As measured, Ti (P63/mmc) has a volume of 17.66 Å³/atom (diffraction). When hcp Ti is calculated with PET-OMAD-S (machine-learned potential), the volume is 16.7 Å³ per atom.
Experimentally, unstrained HgTe (F-43m) has a volume of 33.50 Å³/atom (diffraction). We ran r2SCAN meta-GGA on HgTe (space group F-43m) (+1.5% biaxial strain in the (110) plane) and found that its volume is 36.1 Å³ per atom.
When trigonal ordered HfS0.5SeTe0.5 (space group P3m1) is calculated with DFT-LDA, the volume is 24.1 Å³ per atom.
In the lab, ZrCo2 (Fd-3m) shows a volume of 13.89 Å³/atom (diffraction). When C15 ZrCo2 (space group Fd-3m) is calculated with r2SCAN meta-GGA, the volume is 13.3 Å³ per atom.
We ran HSE06+D3 on orthorhombic ordered BiSBr0.5I0.5 (space group Pmm2) and found that its volume is 34.0 Å³ per atom.
When Ta3Ru4Cu (space group Pmmm) is calculated with r2SCAN+SOC, the volume is 15.0 Å³ per atom.
We ran DFT-LDA on trigonal TiMo3S6Te2 (space group P3m1) (+3% biaxial strain parallel to (0001)) and found that its volume is 19.8 Å³ per atom.
When Zr8ZnCdGa2 (space group P422) is calculated with DFT-LDA, the volume is 19.6 Å³ per atom.
When monoclinic Na2HgGeSSe3 (space group Cm) is calculated with HSE06 hybrid DFT, the volume is 26.2 Å³ per atom.
When tetragonal cesium thallium selenide (CsTlSe) (space group P4/nmm) is calculated with DFT-LDA, the volume is 35.4 Å³ per atom.
When HfRhNiCu (space group Pmmm) (+0.8% biaxial strain in the (001) plane) is calculated with PET-OMat-S (machine-learned potential), the volume is 14.2 Å³ per atom.
When rhombohedral indium selenide (In2Se) (space group R-3m) is calculated with r2SCAN meta-GGA, the volume is 27.5 Å³ per atom.
We ran DFT (PBEsol) on hexagonal molybdenum nitride (MoN2) (space group P-6m2) (-2% biaxial strain parallel to (0001)) and found that its volume is 9.0 Å³ per atom.
We ran PBEsol+D3(BJ) on tetragonal BaMgZnGa2 intermetallic (space group I-4m2) (-1% [110] uniaxial strain) and found that its volume is 21.8 Å³ per atom.
When cubic gadolinium gallium carbide (Gd3GaC) (space group Pm-3m) is calculated with optPBE-vdW, the volume is 23.8 Å³ per atom.
We ran DFT (PBEsol) on Fe4Al3Ge (space group Im-3m) and found that its volume is 11.4 Å³ per atom.
We ran HSE06 hybrid DFT on monoclinic Mn2FeCoHfZrSi4 (space group P2) (remark: doubtful) and found that its volume is 14.8 Å³ per atom.
We ran DFT (PBEsol) on monoclinic Pd10ZnIn intermetallic (space group C2/m) and found that its volume is 14.8 Å³ per atom.
When monoclinic ZrIr2Co intermetallic (space group C2/m) is calculated with DFT (PBEsol), the volume is 14.4 Å³ per atom.
When monoclinic ordered MgLaAgSi0.5Ge1.5 (space group C2) is calculated with DFT (PBEsol), the volume is 20.6 Å³ per atom.
When KNO2 (Cm) is measured, the volume is 18.41 Å³/atom (diffraction). When orthorhombic KNO2 (space group Imm2) is calculated with MACE-MPA-0 (machine-learned potential), the volume is 19.6 Å³ per atom.
We ran rVV10 on Ge2STe3 (space group Cm) and found that its volume is 32.9 Å³ per atom.
We ran r2SCAN meta-GGA on orthorhombic lanthanum chromium silicide (LaCrSi2) (space group Cmcm) (remark: not the ground state) and found that its volume is 19.7 Å³ per atom.
We ran DFT (PBEsol) on cubic CrIr3 intermetallic (space group Pm-3m) (+0.75% biaxial strain parallel to (110)) and found that its volume is 13.6 Å³ per atom.
When orthorhombic cesium gold lead telluride (CsAuPbTe2) (space group Cmme) is calculated with r2SCAN meta-GGA, the volume is 40.9 Å³ per atom.
When monoclinic GaAl3N3As (space group Cm) is calculated with PET-MAD-S 1.6 (machine-learned potential), the volume is 13.2 Å³ per atom.
We ran DFT-LDA on SrMg2P2 (space group P-3m1) and found that its volume is 22.1 Å³ per atom.
When AlTe (space group Fm-3m) is calculated with DFT-LDA, the volume is 23.7 Å³ per atom.
We ran optB88-vdW on rhombohedral GaAl2B2Sb5 (space group R3m) and found that its volume is 25.3 Å³ per atom.
When tetragonal Ta2W2Mo intermetallic (space group I4mm) is calculated with HSE06 hybrid DFT, the volume is 16.5 Å³ per atom.
In the lab, unstrained Cu2ZnSnS4 (I-4) shows a volume of 20.02 Å³/atom (293 K, diffraction). When kesterite Cu2ZnSnS4 (+1% [001] uniaxial strain) is calculated with SevenNet-l3i5 (machine-learned potential), the volume is 20.4 Å³ per atom.
We ran DFT (PBEsol) on tetragonal GaAl2As2Sb (space group I-4m2) (P = 6 GPa) and found that its volume is 23.0 Å³ per atom.